## crystal of GaSb with zinc doping of 10^19.35 per cm³, thermally annealed at 425 °C following 425 °C growth at anion share 0.75 under hydrogen at 10^−1 bar
VASP (PBEsol with hybrid band edges) results
base-10 logarithm of the hole concentration per cm³: 19.35
acceptor ionization energy E_A: 0.0107 eV
log10 of the compensating charge concentration in cm⁻³: 14.05
chemical-potential supersaturation: -0.297 eV

## Ta3Si (110) [P42/n]
r2SCAN meta-GGA results
remark: on (110), nearest to Ta
dissociation barrier of adsorbed H2 (r2SCAN): 0.00 eV
H2 dissociated-state energy with the fragments next to each other (r2SCAN meta-GGA): -1.57 eV
E_TS(H2 dissociation, r²SCAN): -0.58 eV

## NiS2 [P-3m1]
r2SCAN meta-GGA results
crystallographic density D_x: 3.75 g cm⁻³
energy of cohesion: 3.84 eV atom⁻¹
observed: NiS2 (vaesite, Pa-3): density 4.45 g/cm³ (calculated from X-ray cell)

## Cs2Pt3Ge2Si2 [I222]
r2SCAN+rVV10 results
cell volume per atom: 26.2 A^3/atom

## CaCr4Al8 [I4/mmm]
r2SCAN meta-GGA results
cell volume per atom: 16.6 A^3/atom

## KBaFe2O6 [R-3m]
r2SCAN+U results
magnetic moment: 0.40 μB per atom

## crystal of ZnTe grown at anion share 0.6 and a temperature of 420 °C, with lithium doping of 10^16.7 per cm³
Our DFT code (r2SCAN) results
base-10 logarithm of the hole concentration per cm³: 16.78
acceptor ionization energy E_A: 0.0447 eV
solid solubility as log10(atoms/cm³): 18.95
chemical-potential supersaturation: -0.590 eV

## BaRu2Ge2 [Fddd]
DFT (PBE) results
E_form: -0.46 eV atom⁻¹

## SrNiSn3 (100) [I4mm], NSP calculation
DFT (PBE) results
E_vac − E_F: 3.75 eV

## BaSr2Pt3 (10-10) [P-62m]
r2SCAN+rVV10 results
surface energy γ: 0.91 J/m²

## antiperovskite Ca3SnO [Pm-3m]
HSE06 hybrid DFT results
calculated smallest direct band-gap energy E_g,dir: 0.35 eV

## K2PbO2 [P-1]
r2SCAN meta-GGA results
energy of the self-trapped hole level above the valence band maximum: 0.70 eV
self-trapping energy of the hole polaron: 0.27 eV

## Li4TeCl2 [Fddd]
HSE06 hybrid DFT results
calculated smallest direct band-gap energy E_g,dir: 4.52 eV

## SrAlH4I [P-1]
PBEsol ΔSCF estimate results
Ce(III) 5d level depth below E_C (est.): 1.75 eV

## MgNbN2 [C2/m]
r2SCAN meta-GGA results
magnetic moment: 0.00 μB per atom

## α-Sr2V2O7
HSE06 hybrid DFT results
calculated smallest direct band-gap energy E_g,dir: 5.09 eV
observed: band gap 2.97 eV (powder, UV-visible absorption edge)

## HfNiCuSi2 [P4/nmm]
r2SCAN meta-GGA results
E_form: -0.60 eV atom⁻¹

## K2MoO4 [C2/m]
r2SCAN meta-GGA results
cell volume per atom: 18.1 A^3/atom
observed: volume 18.21 Å³/atom (diffraction)

## V3Ge4Si2 [C222]
r2SCAN meta-GGA results
remark: the magnetic order is undecided
magnetic moment: 0.11 μB per atom

## Ba2MgF6 [I4/mmm]
DFT (PBEsol) results
magnetic moment: 0.00 μB per atom

## W–4Os strained −1% glide, +1% normal
PBE in a virtual crystal results
remark: counted from the easy core
hard-core energy: 128 meV per b

## CeIr2Zn2 [I4/mmm]
r2SCAN meta-GGA results
remark: the magnetic order is undecided
magnetic moment: 0.20 μB per atom

## TlCuBeSe2 [Cmme]
r2SCAN+rVV10 results
cell volume per atom: 20.2 A^3/atom

## beta-GaO(OH)
HSE06 hybrid DFT results
calculated smallest direct band-gap energy E_g,dir: 5.21 eV
observed: GaO(OH) (α, Pnma): optical gap 5.27 eV (direct allowed transition, sol-gel dip-coated film on quartz, UV-VIS absorption)